When W3Mo3S20 (space group #6) is calculated with DD-r²SCANH with spin-orbit coupling, the calculated band gap is 1.76 eV.
When SnSb2Te (space group #160) is calculated with r²SCAN+rVV10, the bulk modulus is 33 GPa.
When Gd2HfO5 (space group #63) is calculated with HSE (remark: without scattering by spins), the lattice thermal conductivity along a at 300 K by the Boltzmann equation in HSE06 is 10.20 W/(m K), the lattice thermal conductivity along b at 300 K by the Boltzmann equation in HSE06 is 7.14 W/(m K), the lattice thermal conductivity along c at 300 K by the Boltzmann equation in HSE06 is 11.83 W/(m K), the mean lattice thermal conductivity with one isotope of each element at 300 K by the Boltzmann equation in HSE06 is 9.77 W/(m K) and the lattice thermal conductivity in its best direction at 300 K by the Boltzmann equation in HSE06 is 11.83 W/(m K).
When Hf2TiPt3Zn3 (space group #194) is calculated with r²SCAN, the shear modulus is 52 GPa and the Young's modulus is 140 GPa.
We ran r²SCAN+U on CaFeScO4 (space group #11) and found that its density is 4.33 g/cm³ and its energy above competing phases is 13 meV/atom.
We ran r²SCAN on the (110) surface plane of NbZn2Ga (space group #123) and found that its work function is 4.13 eV.
When Cs2ZnBr4 (cesium tetrabromozincate) (space group #62) (window: 120 400) is calculated with r²SCAN+rVV10, the strongest Raman line between 120 and 400 cm⁻¹ is 181 cm⁻¹, the scattering efficiency of the strongest Raman line between 120 and 400 cm⁻¹ is 85.8 10⁻⁹ per cm and steradian, the scattering efficiency of all the Raman lines between 120 and 400 cm⁻¹, longitudinal ones aside is 101.6 10⁻⁹ per cm and steradian, the share of the strongest Raman line between 120 and 400 cm⁻¹ in the spectrum's area is 29 % and the highest vibration at Γ, without the longitudinal shift is 231 cm⁻¹.
We ran r²SCAN on Mg3Sc4O8 (space group #166) (remark: the magnetic order is undecided) and found that its largest atomic moment is 0.25 μB, its magnetisation is 0.00 T, its size of the spin polarisation at Fermi level is 0.00 % and its lead of parallel spins over the best other order is -2 meV per magnetic atom.
When the (210) surface of Li6Cd5SnSb4 (space group I-4) is calculated with r²SCAN+rVV10, the surface energy is 0.55 J/m2.
We ran PBE0 on ErBO3 (erbium orthoborate) (space group #2) (remark: without LO-TO splitting) and found that its highest zone-center phonon is 1444 cm-1.
We ran r²SCAN+U on Zn2NiO4 (space group #91) (temperature: 300) and found that its lattice thermal conductivity in its best direction at 300 K by the Boltzmann equation in r2SCAN+U is 15.74 W/(m K), its mean lattice thermal conductivity with one isotope of each element at 300 K by the Boltzmann equation in r2SCAN+U is 14.70 W/(m K), its share of the heat-carrying phonons' scattering that is by four-phonon collisions at 300 K by the Boltzmann equation in r2SCAN+U is 4.3 %, its free path beyond which half of the heat is carried at 300 K by the Boltzmann equation in r2SCAN+U is 195.9 nm, its lattice thermal conductivity along a at 300 K by the Boltzmann equation in r2SCAN+U is 13.78 W/(m K) and its lattice thermal conductivity along b at 300 K by the Boltzmann equation in r2SCAN+U is 13.78 W/(m K).
When GaSn2Ge2 (space group #82) is calculated with r²SCAN+rVV10, the spin polarisation of the current, negative for the minority spin is 0.00 %, the root-mean-square Fermi velocity is 6.77 10⁵ m/s, the lowest plasma frequency of any direction is 4.05 eV, the resistivity times mean free path is 21.2 10⁻¹⁶ Ω m², the resistivity times mean free path, along the best axis is 18.9 10⁻¹⁶ Ω m² and the resistivity times mean free path, along the worst axis is 22.5 10⁻¹⁶ Ω m².
We ran Boltzmann equation in the hybrid HSE06 on SrLaMnNbO6 (space group Pc) and found that its share of the lattice thermal conductivity that is tunnelling between modes at 300 K by the Boltzmann equation in HSE06 is 19.16 % and its mean width of the phonons, as a share of their frequency, at 300 K by the Boltzmann equation in HSE06 is 3.70 %.
When CsBa2Br5 (space group #63) is calculated with HSE, the calculated least direct gap is 5.71 eV, the calculated band gap with spin-orbit coupling is 5.61 eV, the density is 3.60 g/cm³ and the energy above competing phases is 50 meV/atom. Experiment gives CsBa2Br5 (P21/c) a density of 4.48 g/cm³ (single crystal, Eu-doped).
We ran r²SCAN on the (010) surface plane of TaNbNi6 (space group #25) (nonmagnetic calculation) and found that its surface energy is 2.44 J/m2.
We ran HSE on Ba3LaInP4 (space group #218) and found that its formation energy is -1.14 eV/atom.
When HgCd(CO3)2 (space group #148) (wavelength: 248, thickness: 2000, diameter: 50, bias: 3, gap: HSE06, bands: semilocal) is calculated with a photodiode's simulation (drift-diffusion, with HSE06's gap and AMSET on r²SCAN's bands), the photodiode bandwidth is 0.56 GHz, the quantum efficiency at 248 nm is 100 %, the bandwidth-efficiency product is 0.56 GHz and the saturation current density is 46.7 A/cm².
We ran r²SCAN on the (31-1) surface plane of Sc3Se4 (space group #12) and found that its surface energy is 0.47 J/m2.
We ran r²SCAN on Li2Ca6Sc4O11 (space group #164) and found that its shear modulus is 68 GPa and its Young's modulus is 169 GPa.
We ran r²SCAN+rVV10, from the optical spectrum on Sr3Ag8TiNb3O13 (space group #85) and found that its plasma energy of the free electrons is 3.26 eV.
When TmAgTe2 (space group #113) (carriers: holes) is calculated with PBEsol, with HSE06's band energies, the acoustic phonons' share of the holes' resistance, to the nearest 5% is 5 % and the holes' density-of-states mass on HSE06's bands is 0.40 mₑ.
When the (114) surface plane of AgCuMgGeTe4 (space group #82) is calculated with r²SCAN+rVV10, the surface energy is 0.51 J/m2.
We ran r²SCAN on Sc10TaNb9O40 (space group #3) and found that its electronic permittivity by r2SCAN is 4.95.
We ran HSE06+D3 on K2TeSe (space group #157) and found that its volume is 35.5 Å³/atom.
We ran r²SCAN+rVV10 on As2S3 (arsenic(III) sulfide) (space group #144) and found that its magnetic moment is 0.00 μB/atom.
We ran r²SCAN+U on Li3VO4 (space group I-42m) and found that its bulk modulus is 71 GPa.
We ran r²SCAN on the (11-24) surface plane of NiMoN2 (space group #194) and found that its ionization potential is 4.53 eV.
We ran G0W0 with spin-orbit coupling on Ca2SnTeO7 (space group #74) and found that its calculated band gap is 4.83 eV.
We ran r²SCAN+U+rVV10 on V2WO6 (space group P42/mnm) and found that its bulk modulus is 232 GPa.
We ran r²SCAN on Ti5Si3 (pentatitanium trisilicide) (space group #140) and found that its bulk modulus is 150 GPa. When Ti5Si3 (P63/mcm) is measured, the bulk modulus is 140 GPa (single crystal, Hill average of elastic constants measured by resonance).
We ran r²SCAN+rVV10 on Hg2TaNbH2S4 (space group #187) and found that its bulk modulus is 48 GPa.
When KBa7Fe2Ti3Nb3O24 (space group R3m) is calculated with PBEsol+U, the electronic permittivity is 6.15, the lowest optical vibration at Γ is 25 cm⁻¹, the highest vibration at Γ, with the longitudinal shift is 797 cm⁻¹ and the mean frequency of the polar vibrations is 27 cm⁻¹.